First-principles data

We ran DFT-r2SCAN on CuRuO3 (P-1) and found that its volume is 10.5 A^3/atom.
We ran DFT-r2SCAN on CsRb3Au4 (R-3m) and found that its formation enthalpy is -0.32 eV atom⁻¹.
We ran DFT-HSE06 on KLaRe2O6 (Pmn21) and found that its largest local moment is 1.28 μ_B, its μ_0M is 0.00 T and its min(E_non-FM) − E_FM is -411 meV per magnetic atom.
When Ti2WO6 (P2/m) is calculated with r2SCAN+U, the calculated E_g is 0.62 eV.
We ran DFT-r2SCAN on Y4B3 (P-3m1) and found that its density ρ is 4.79 g/cm^3, its energy relative to the most stable decomposition products is 64 meV/atom and its E_coh is 5.35 eV atom⁻¹.
We ran a test of r2SCAN+U's magnetic order (no splitting calculated) on GaV2O4 (P2/c) (remark: not an altermagnet) and found that its HSE06 mean altermagnetic band splitting is 0.000 eV.
When Zr5Sb4 (P63/mcm) is calculated with DFT-PBEsol, the net magnetic moment μ is 0.00 Bohr magnetons per atom.
We ran DFT-HSE06 on Rb2TeI6 (Fm-3m) and found that its calculated smallest direct gap is 2.10 eV and its calculated band gap in the presence of spin-orbit coupling is 1.49 eV. Measurements on Rb2TeI6 (P4/mnc) find an optical gap of 1.43 eV (optical).
We ran DFT-r2SCAN on B20 CoGe (P213) (remark: the magnetic order is undecided) and found that its net magnetic moment μ is 0.00 Bohr magnetons per atom.
When ZnGa2SiO6 (Pbcm) is calculated with DFT-r2SCAN, the net magnetic moment μ is 0.00 Bohr magnetons per atom.
We ran DFT-r2SCAN on AlHf3N5 (Pm) and found that its volume is 12.6 A^3/atom.
When ScInSe3 (F222) is calculated with r2SCAN+rVV10, the calculated smallest direct gap is 1.19 eV.
When the (310) surface of K2CuBi (Cmcm) is calculated with DFT-r2SCAN, the γ_surf is 0.25 J/m².
We ran DFT-r2SCAN on PbSi6 (R-3) and found that its volume is 22.2 A^3/atom.
When FeCo2Pd (P4/mmm) is calculated with DFT-r2SCAN, the K_0 is 186 GPa.
We ran derived from AFQMC on cohesion (with the RPA's size correction) on RbAgMoS4 (I-4) and found that its correlation energy contribution to cohesion is 2.42 eV atom⁻¹.